1. Mg₂CdS₂Se (Cmc2₁, No. 36): hybrid DFT (HSE06) ΔH_f -1.28 eV per atom
2. InB₄Sb₅ (Cm, No. 8), neutral missing antimony atom (next to 2 B), vs. pure elements, 30 atoms/cell: PET-OMat-S (machine-learned potential) (remark: doubtful) defect formation enthalpy ΔH_f 0.83 eV
3. L12 MnNi3 (Pm-3m), Pd substituting for Mn, 1 in 8: PET-OMat-S (machine-learned potential) energy of substitution 0.80 eV
4. SrMg2Ag9 (R-3m): DFT (r2SCAN) lattice parameter a 5.602 angstrom, c lattice constant 27.01 angstrom
5. Ni₃Sn (I4/mmm, No. 139), (100) surface, film thickness 3.8 Å: hybrid DFT (HSE06) calculated energy gap 0.00 eV; vs experiment: bulk Ni3Sn (P63/mmc): band gap 0 eV (metallic, no gap)
6. Ga2AlP2As (P1): SCAN calculated largest energy gap near the Fermi level 1.685 eV, calculated energy gap between occupied and unoccupied states 1.685 eV
7. Mg₂Y₃Sc (P4/mmm, No. 123), (101) surface, film thickness 10.4 Å: v2-sregTM density of electronic states g(E) within roughly 0.2 eV on either side of the Fermi level 1.513 states/eV per atom
8. YInAl₂N₄ (I-4, No. 82), neutral interstitial oxygen, vs. pure elements, 40 atoms/cell: optB86b-vdW (remark: doubtful: it includes the strain energy of another functional's geometry) defect formation enthalpy ΔH_f -0.38 eV
9. HfVGa (P4/nmm), (100) surface, 7.4 Å film: DFT-PBEsol density of electronic states g(E) within roughly 0.2 eV on either side of the Fermi level 1.103 states/eV per atom
10. Ti2GaN (P63/mmc), (10-10) surface, 12.9 Å film: hybrid DFT (HSE06) workfunction 3.88 eV
11. Pb₃Sn₂S₄Se (I4mm, No. 107), substitutional antimony on the tin site (next to 2 S and 4 Se), sublattice concentration 1/10: hybrid DFT (HSE06) calculated energy gap between occupied and unoccupied states 0.000 eV
12. ScNi₂P₂ (P-3m1, No. 164): DFT (r2SCAN) lattice parameter a 3.705 angstrom, c lattice constant 6.028 angstrom
13. ordered In₀.₇₅Al₀.₂₅As (Amm2, No. 38), substitutional lead on the indium site (site 1 of 2), sublattice concentration 1/12: hybrid DFT (HSE06) (remark: doubtful: it includes the strain energy of another functional's geometry) energy of substitution 1.52 eV
14. AgCu2Zn3 (P4/mmm), (110) surface, 8.0 Å film: WC (remark: doubtful) density of electronic states g(E) within roughly 0.2 eV on either side of the Fermi level 0.396 states/eV per atom
15. Sc₂HfIr₂ (P-3m1, No. 164), (11-20) surface, film thickness 8.9 Å: optB88-vdW calculated energy gap 0.00 eV
16. PtPd12In3 (P4/mmm), Ag substituting for In (site 1 of 2), 1 in 6: r2SCAN+SOC density of electronic states g(E) within roughly 0.4 eV on either side of the Fermi level 0.916 states/eV per atom
17. Ti₅Pt₃ (P6₃/mcm, No. 193), neutral missing titanium atom (8-fold site), 32 atoms/cell: SOGGA density of electronic states g(E) within roughly 0.4 eV on either side of the Fermi level 1.199 states/eV per atom
18. Cu₂FeGeSe₄ (Fmm2, No. 42), substitutional bismuth on the germanium site, sublattice concentration 1/4: DFT-PBEsol density of electronic states g(E) within roughly 0.4 eV on either side of the Fermi level 0.429 states/eV per atom, spin polarization ratio near the Fermi energy -8.50 %, net spin magnetic moment per cell 0.265 μ_B, maximum local spin moment 3.011 μ_B
19. ZrTiIr2Co2Zn2 (P-4m2), neutral Ti-on-Ir antisite, 32-atom cell, from the pure elements: SevenNet-0 (machine-learned potential) defect formation enthalpy ΔH_f 1.58 eV
20. PdIn (Pm-3m), Ga substituting for Pd, 1 in 16: hybrid DFT (HSE06) (remark: doubtful) energy of substitution 2.10 eV
21. BeAg₂SiTeSe₃ (P1, No. 1): DFT (r2SCAN) m_e* 0.17 m_e
22. RuSn₂ (I4/mcm, No. 140), substitutional indium on the ruthenium site, sublattice concentration 1/8: LAK density of electronic states g(E) within roughly 0.4 eV on either side of the Fermi level 0.423 states/eV per atom
23. Sc₄CoNi₃ (P4/mmm, No. 123), (110) surface, film thickness 8.8 Å: PET-OMat-S (machine-learned potential) surface energy per unit area 1.26 J/m²
24. CaPt₄Au₈ (C2/m, No. 12), neutral interstitial gold, vs. pure elements, 26 atoms/cell: DFT-PBEsol defect formation enthalpy ΔH_f 1.55 eV
25. NiAs-type vanadium monosulfide (P6₃/mmc, No. 194): DFT (r2SCAN) density of electronic states g(E) within roughly 0.4 eV on either side of the Fermi level 0.765 states/eV per atom
26. Mg₂Au (Pnma, No. 62), neutral missing magnesium atom (site 2 of 2), 24-site supercell, μ_Mg at the Mg-rich limit: hybrid DFT (HSE06) (remark: doubtful: it includes the strain energy of another functional's geometry) defect formation enthalpy ΔH_f 1.20 eV
27. Sr3MnN3 (P63/m), (0001) surface, 5.2 Å film: PBEsol+DMFT largest long-lived d-shell local moment in the paramagnetic state 1.267 μ_B, maximum equal-time d-shell moment 2.080 μ_B, m*/m_band 1.965
28. La4RuAu (C2/c), (001) surface, 12.2 Å film: vdW-DF2 density of electronic states g(E) within roughly 0.2 eV on either side of the Fermi level 1.165 states/eV per atom
29. Mn3Fe3Co2Ni2 (P4mm): DFT-PBEsol (remark: doubtful) lattice parameter a 2.431 angstrom, c lattice constant 17.56 angstrom
30. ordered Cd₀.₈Zn₀.₂Te (Cm, No. 8), substitutional bismuth on the tellurium site (site 3 of 5), sublattice concentration 1/15: DFT (r2SCAN) calculated largest energy gap near the Fermi level 0.912 eV, calculated energy gap between occupied and unoccupied states 0.000 eV; vs experiment: Cd0.8Zn0.2Te (alloy, F-43m): optical gap 1.57 eV (300 K, transmission cut-on energy, optical transmission)
31. Ba₃LaTe₄ (Cmmm, No. 65), substitutional calcium on the barium site (site 1 of 2), sublattice concentration 1/12: DFT (r2SCAN) density of electronic states g(E) within roughly 0.4 eV on either side of the Fermi level 0.443 states/eV per atom
32. K₃NaP₂O₆F₂ (P-3m1, No. 164), neutral interstitial fluorine, vs. pure elements, 42 atoms/cell: DFT (LDA) (remark: doubtful: it includes the strain energy of another functional's geometry) defect formation enthalpy ΔH_f -0.65 eV